| Compound | Symmetry | System | Theory | Remark | Result | measured |
|---|---|---|---|---|---|---|
| AgCu3OS | R3m | - | MACE-MPA-0 (machine-learned potential) | doubtful: it relaxed to a cell whose proportions differ from the given one's by over 8% | elastic stiffness coefficient c44 4.21 GPa; ν (Hill average) 0.462; polycrystalline longitudinal sound velocity 3.026 km s⁻¹; transverse sound velocity vt of the polycrystalline aggregate 0.804 km s⁻¹; θD from the mean sound velocity 104.9 K | - |
| WTe2 | - | sheet, +1.5% biaxial strain in its plane | HSE06@PBE | doubtful: the step to a band edge, which was taken from another method's bands, may not hold here | calculated energy gap 1.43 eV | - |
| SiGe5N8 | Pm | (001) plane strained biaxially by +1.6%, remaining dimensions unchanged | r²SCAN | - | strain energy 8.620 meV atom⁻¹; mean in-plane stress σ∥ (positive = tensile) 7.358 GPa | - |
| SnSi5 | P3m1 | - | LDA | - | wavenumber of the lowest-lying optical phonon at the Brillouin zone centre (negative if imaginary) 70.10 cm^-1 | - |
| PtCo3Ge2Si2 | Pm | pressure: 6 GPa | rev-vdW-DF2 | doubtful: the average over energy may be far from the value at the Fermi level itself, and can even change the other way | density of states N(E) averaged over approximately EF ± 0.2 eV 0.431 states/eV per atom | - |
| V2Ir3Cu3 | P-4m2 | pressure: 20 GPa | PET-OMat-S (machine-learned potential) | - | volume per atom 12.3 A^3/atom | - |
| Ga3AlP3As | Cm | +3% isotropic strain within the (010) plane | GGA-PBEsol | - | cell parameter a 13.28 Å; lattice constant b 3.831 Å; c 6.939 Å; mass density 3.859 g/cm³; mean nearest-neighbor separation 2.395 Å; d_min(Al–first shell) 2.392 Å | - |
| Pd2CuSn | P3m1 | with the lattice vectors of Ag2CuSn | GGA-PBE | - | mean nearest-neighbor separation 2.767 Å; average nearest-neighbor distance at the 12-coordinate Pd site 2.972 Å | - |
| scandium sesquioxide | R-3c | - | HSE | - | calculated minimum vertical band gap 6.108 eV | Sc2O3 (Ia-3): band gap 5.9 eV (single crystal) |
| LaYAl2O6 | Imm2 | - | HSE06@PBE | - | calculated energy gap 6.13 eV | - |
| PdNb2Te6 | - | two-dimensional (2D) nanosheet, in-plane εxx = εyy = +1.5% | r²SCAN | - | density of states N(E) averaged over approximately EF ± 0.2 eV 0.269 states/eV per atom; strain energy 3.270 meV atom⁻¹; mean in-plane stress (σxx + σyy)/2 (negative in compression) 0.928 N/m | - |
| NbSiC2 | R3m | - | PET-OMAD-S (machine-learned potential) | - | K0 196 GPa | - |
| MnCoNi6 | Pmm2 | +2% strain applied along the [010] axis | MACE-MPA-0 (machine-learned potential) | - | volume per atom 11.3 A^3/atom | - |
| FeCoZnSi | F-43m | at 6 GPa | GGA-PBE | - | cell parameter a 5.705 Å; mass density 7.449 g/cm³; mean nearest-neighbor separation 2.470 Å | - |
| La2CoNi | R3m | pressure: 4 GPa | WC | - | density of states N(E) averaged over approximately EF ± 0.2 eV 1.181 states/eV per atom | - |
| SnPbSi6 | P-42m | with the lattice vectors of SnGeSi6 | SevenNet-l3i5 (machine-learned potential) | - | wavenumber of the lowest-lying optical phonon at the Brillouin zone centre (negative if imaginary) 50.38 cm^-1 | - |
| A15 trivanadium silicide | Pm-3n | -2% isotropic strain within the (111) plane | PET-OMat-S (machine-learned potential) | - | volume per atom 12.7 A^3/atom | unstrained V3Si (Pm-3n): volume 13.03 Å³/atom (diffraction) |
| cubic K3Sb | Fm-3m | - | HSE | - | calculated minimum vertical band gap 1.532 eV | band gap 1.4 eV (cubic, p-type photocathode) |
| FeCoPtNi | Pmmm | -2.4% biaxial strain in the (010) plane | LDA | - | density of states N(E) averaged over approximately EF ± 0.2 eV 0.752 states/eV per atom; average vF 3.724 10⁵ m/s; spin polarization P close to the Fermi level -32.92 %; max. atomic spin moment ms 2.770 Bohr magnetons | - |
| WMoS2Se2 | P-6m2 | - | LDA | - | me* 0.49 m0 | - |
| Sb4SeS | P-3m1 | with the lattice vectors of Bi4SeS | r2SCAN+D3(BJ) | - | calculated energy gap 0.00 eV | - |
| Hf2ZrWC4 | C2/m | - | GGA-PBE | - | density of states N(E) averaged over approximately EF ± 0.2 eV 0.303 states/eV per atom | - |
| Zn3Se2Te | P3m1 | - | PBE0@PBE | - | calculated minimum vertical band gap 2.137 eV | - |
| Ga2AlP3 | P3m1 | +2.4% isotropic strain within the (0001) plane | r²SCAN | - | calculated energy gap 1.62 eV | - |
| CoZrN2Cl | F222 | +3.6% isotropic strain within the (001) plane | GGA-PBEsol | - | distance from cobalt to the furthest atom in its first coordination sphere 1.772 Å; relative change in the (001) interplanar spacing -3.349 % | - |
| K2TaVO6 | Fm-3m | with the lattice vectors of K2TaNbO6 | r²SCAN | - | calculated energy gap 0.83 eV | - |
| TiSi3O8 | R-3m | -1.5% isotropic strain within the (11-20) plane | LDA | doubtful | me* 3.48 m0 | - |
| Mg3HgO4 | Cmmm | -0.75% isotropic strain within the (100) plane | revPBE | - | calculated minimum vertical band gap 1.127 eV | - |
| W3VSi8 | C2/m | - | PET-OMat-S (machine-learned potential) | - | wavenumber of the lowest-lying optical phonon at the Brillouin zone centre (negative if imaginary) 141.8 cm^-1 | - |
| Os2P2NI | Pc | - | LDA | - | average nearest-neighbor distance at the 4-coordinate I site 2.569 Å | - |
| germanium antimonide | P6_3/mmc | - | LDA (VWN) | doubtful: it includes the strain energy of another functional's geometry | energy relative to the rock-salt phase 35.78 meV atom⁻¹ | - |
| Co2NiFe | I4/mmm | - | GGA-PBEsol | - | density of states N(E) averaged over approximately EF ± 0.2 eV 0.978 states/eV per atom; average vF 3.105 10⁵ m/s; spin polarization P close to the Fermi level -63.87 %; max. atomic spin moment ms 2.507 Bohr magnetons; unscreened plasma energy averaged over polarisation directions 6.277 eV; intraband plasma frequency ωp (E ∥ ab) 6.161 eV | - |